DFT results

compound, symmetry, case, experiment, theory, remark, result
AgFe2SbTe4, Aem2, -1.2% biaxial strain in the (001) plane, -, PBEsol+DMFT, -, maximum long-time d-shell magnetic moment in the paramagnetic phase 2.571 μ_B; largest unscreened (instantaneous) d-shell local moment 2.736 μ_B
TiRh, P4/mmm, -1% biaxial strain in the (001) plane, "unstrained TiRh (phase not stated): band gap = 0 eV (a metal, no gap)", HSEsol, -, computed energy gap 0.00 eV
SrPt2PbGe, P4/nmm, -, -, GGA-PBEsol, -, atomic volume 21.7 Å³ per atom
cubic Hf3N4, I-43d, -1.5% biaxial strain in the (110) plane, "unstrained Hf3N4 (cubic (c-Hf3N4), I-43d): band gap = 1.8 eV", HSE06, -, computed energy gap 1.90 eV
Hg2Cd4S2Te3Se, Cm, -, -, PET-OMat-S+D3(BJ) (machine-learned potential), without LO-TO splitting, ω_max(Γ) 263 1/cm
CuIn4AlO8, F-43m, -, -, BEEF-vdW, doubtful: it includes the strain energy of another functional's geometry, formation energy per atom -1.57 eV per atom
PrTeCl, P4/nmm, -, -, GGA-PBEsol, -, formation energy per atom -1.84 eV per atom
LaCuO3, R-3c, -1% uniaxial strain along [0001], -, GGA-PBEsol, -, reflectivity R(λ = 589 nm) 42.50 %; index of refraction at 589 nm 1.428; imaginary part of the refractive index at 589 nm 2.010; index of refraction at 193 nm 2.009; imaginary part of the refractive index at 193 nm 0.750
PtSn, Pm-3m, -, -, GGA-PBEsol, -, "near-Fermi-level density of states (DOS, window half-width ≈ 0.2 eV) 0.512 states/eV per atom; mean Fermi speed 7.500 10⁵ m/s; Hill shear modulus 4.60 GPa; modulus of elasticity (Hill average) 13.66 GPa; energy per atom referenced to the P63/mmc structure 357.2 meV/atom; Voigt-Reuss-Hill Poisson ratio ν_VRH 0.484"
MoV2Ge, Ama2, -, -, PET-OMat-S (machine-learned potential), -, formation energy per atom -0.32 eV per atom
PtNi6Cu, P4/mmm, -, -, r²SCAN, -, computed energy gap 0.00 eV
BaAuAl, Pnma, -, -, GGA-PBEsol, -, computed energy gap 0.00 eV
VCu3, P6_3/mmc, -, -, HSE06, not the ground state, lowest ω_opt(Γ) (< 0 if imaginary) 90.13 1/cm
Pt2MnGa, Fm-3m, -, -, r²SCAN, -, "near-Fermi-level density of states (DOS, window half-width ≈ 0.2 eV) 0.451 states/eV per atom; mean Fermi speed 7.491 10⁵ m/s; spin polarization near EF -17.61 %; largest atomic spin magnetic moment 4.039 μ_B"
HfMoZr4N6, Pm, "+2.4% uniaxial strain along [001], other dimensions held", -, HLE17, -, "near-Fermi-level density of states (DOS, window half-width ≈ 0.4 eV) 0.362 states/eV per atom"
BaPb2Te3, P-3m1, (0001) plane strained biaxially by +1%, -, AM05, -, directionally averaged hole effective mass (harmonic mean) 0.303 m_0; E_strained − E_unstrained 1.027 meV/atom; average in-plane stress (σxx + σyy)/2 (tensile > 0) 0.476 GPa
MgZnHg2SeTe3, Amm2, -, -, vdW-DF2, doubtful: it includes the strain energy of another functional's geometry, formation energy per atom -0.35 eV per atom
ferruccite (sodium fluoborate), Cmcm, -, formation enthalpy = -1844.7 kJ/mol (298 K), r²SCAN, -, formation energy per atom -3.17 eV per atom
hcp ruthenium metal, P6_3/mmc, (0001) plane strained biaxially by +0.8%, -, r²SCAN, without LO-TO splitting, ω_max(Γ) 262 1/cm
Nb4WCr3N4, Amm2, -, -, GGA-PBEsol, -, formation energy per atom -0.89 eV per atom
WNi2, I4/mmm, -, -, MS-PBEl, -, atomic volume 12.1 Å³ per atom
MgPb2Sn2Te5, R3m, -, -, GGA-PBEsol, -, atomic volume 31.0 Å³ per atom
MgCl2, -, "sheet, +0.5% biaxial strain in its plane", -, HSE06, -, E_vac − E_CBM 1.79 eV
I2Br, C2, +1% uniaxial strain along [100], -, GLLB-SC, doubtful, directionally averaged hole effective mass (harmonic mean) 1.029 m_0
TaRu, P4/mmm, -, -, GGA-PBEsol, -, reflectivity R(λ = 589 nm) 50.30 %; index of refraction at 589 nm 3.924; imaginary part of the refractive index at 589 nm 2.708; index of refraction at 193 nm 1.253
ZrNb2Ti3Ge2Si, Amm2, (010) plane strained biaxially by -2.4%, -, r²SCAN, -, computed energy gap 0.00 eV
USbBi, P4/nmm, (001) plane strained biaxially by +1.2%, -, HSE06, -, computed energy gap 0.00 eV
Sn3GeTe4, P2/c, -, -, GGA-PBEsol, -, atomic volume 29.7 Å³ per atom
BaSr2S3, Immm, -, -, HSE06, -, computed energy gap 3.30 eV
Sc2AlGaN4, Pm, at 20 GPa, -, SCAN+rVV10, -, computed energy gap 2.00 eV
lanthanum monoantimonide (LaSb), P6_3/mmc, -, LaSb (Fm-3m): volume = 34.17 Å³/atom (diffraction), GGA-PBEsol, -, atomic volume 34.8 Å³ per atom
CrRh4NiZn2, P4/mmm, -, -, WC, -, "near-Fermi-level density of states (DOS, window half-width ≈ 0.2 eV) 1.185 states/eV per atom"